HSE06 run on Al2 Ga1 In1 Sb4 in Amm2, No. 38, Ge_{Ga} defect (site 2 of 2), 1 in every 4 substituted finished: calculated largest spacing between adjacent energy levels near the Fermi level = 0.464 eV, calculated energy of the lowest unoccupied state relative to the highest occupied state = 0.000 eV
DD-RSH-CAM run on AgAlSe2 (silver aluminium diselenide) in P-4m2, No. 115 finished: calculated largest spacing between adjacent energy levels near the Fermi level = 2.255 eV, calculated energy of the lowest unoccupied state relative to the highest occupied state = 2.255 eV [lab value: AgAlSe2 (I-42d): band gap = 2.55 eV]
r2SCAN run on Zn6S5Se in C222, Ga substituting for Zn (next to 4 S), 1 in 12 finished: calculated largest spacing between adjacent energy levels near the Fermi level = 2.018 eV, calculated energy of the lowest unoccupied state relative to the highest occupied state = 0.000 eV
HSE06 run on Hg1 S3 Zn2 in Pmm2, No. 25, V_{Zn}× defect (site 1 of 3), 48-atom simulation cell finished: calculated largest spacing between adjacent energy levels near the Fermi level = 1.828 eV, calculated energy of the lowest unoccupied state relative to the highest occupied state = 0.000 eV
HSE06 run on Mg1 O3 Zn2 in Amm2, No. 38, Cu_{Zn} defect (site 3 of 4), 1 in every 8 substituted (remark: doubtful: the k-points may have missed a band edge, or a crossing of bands) finished: calculated largest spacing between adjacent energy levels near the Fermi level = 2.999 eV, calculated energy of the lowest unoccupied state relative to the highest occupied state = 2.999 eV [lab value: Mg1 O3 Zn2 (alloy, P63mc): band gap = 3.99 eV (film, optical transmission)]
TASK run on ordered Sn0.0625Si0.4375Ge0.5 in P-42m, No. 111, Ge_{Si}× defect (site 4 of 4), 32-atom simulation cell finished: calculated largest spacing between adjacent energy levels near the Fermi level = 0.998 eV, calculated energy of the lowest unoccupied state relative to the highest occupied state = 0.998 eV
r2SCAN+SOC run on La3NOS2 in C2/m finished: calculated largest spacing between adjacent energy levels near the Fermi level = 2.272 eV, calculated energy of the lowest unoccupied state relative to the highest occupied state = 2.272 eV
HSE06 run on Al1 As4 Ga5 Sb2 in P3m1, No. 156 finished: calculated largest spacing between adjacent energy levels near the Fermi level = 0.379 eV, calculated energy of the lowest unoccupied state relative to the highest occupied state = 0.379 eV
DD-r2SCANH run on Ge2 Hf1 O7 Sn1 in C2, No. 5, V_{Ge}× defect, 33-atom simulation cell finished: calculated largest spacing between adjacent energy levels near the Fermi level = 3.994 eV, calculated energy of the lowest unoccupied state relative to the highest occupied state = 3.994 eV
HSE06 run on ordered PbSe0.75Te0.25 in P4/mmm, No. 123, P_{Te} defect, 1 in every 4 substituted finished: calculated largest spacing between adjacent energy levels near the Fermi level = 0.372 eV, calculated energy of the lowest unoccupied state relative to the highest occupied state = 0.000 eV
r2SCAN+rVV10 run on C3 N6 Y2 in C2/m, No. 12, Ge_{N} defect (site 3 of 3), 1 in every 18 substituted finished: calculated largest spacing between adjacent energy levels near the Fermi level = 1.000 eV, calculated energy of the lowest unoccupied state relative to the highest occupied state = 1.000 eV
r2SCAN run on tetragonal silver indium disulfide finished: calculated largest spacing between adjacent energy levels near the Fermi level = 0.821 eV, calculated energy of the lowest unoccupied state relative to the highest occupied state = 0.821 eV [lab value: band gap = 1.91 eV (chalcopyrite, 300 K, direct, unpolarised light, photoconductivity)]
r2SCAN run on Ag2 Ba1 Mg1 O8 V2 in P-3, No. 147, Zr_{V} defect, with 16.7% zirconium finished: calculated largest spacing between adjacent energy levels near the Fermi level = 2.874 eV, calculated energy of the lowest unoccupied state relative to the highest occupied state = 0.000 eV
RS-DDH run on Cs3AgF4 in Immm, neutral Cs vacancy (6-fold site), 32-atom cell finished: calculated largest spacing between adjacent energy levels near the Fermi level = 4.224 eV, calculated energy of the lowest unoccupied state relative to the highest occupied state = 0.574 eV, net magnetic moment of the simulation cell (spin only) = 1 μB, maximum site-projected spin moment = 0.236 μB
HSE06 run on ordered La2S0.5Se2.5 in Immm, No. 71, V_{Se}× defect (site 1 of 2), 30-atom simulation cell (remark: doubtful: the moment doesn't fit the electron count, so bands are partly filled on this k-mesh) finished: calculated largest spacing between adjacent energy levels near the Fermi level = 1.308 eV, calculated energy of the lowest unoccupied state relative to the highest occupied state = 0.000 eV, net magnetic moment of the simulation cell (spin only) = 1 μB, maximum site-projected spin moment = 0.060 μB
LDA run on ordered Cd0.75Hg0.25S in P-43m, No. 215 finished: calculated largest spacing between adjacent energy levels near the Fermi level = 0.422 eV, calculated energy of the lowest unoccupied state relative to the highest occupied state = 0.422 eV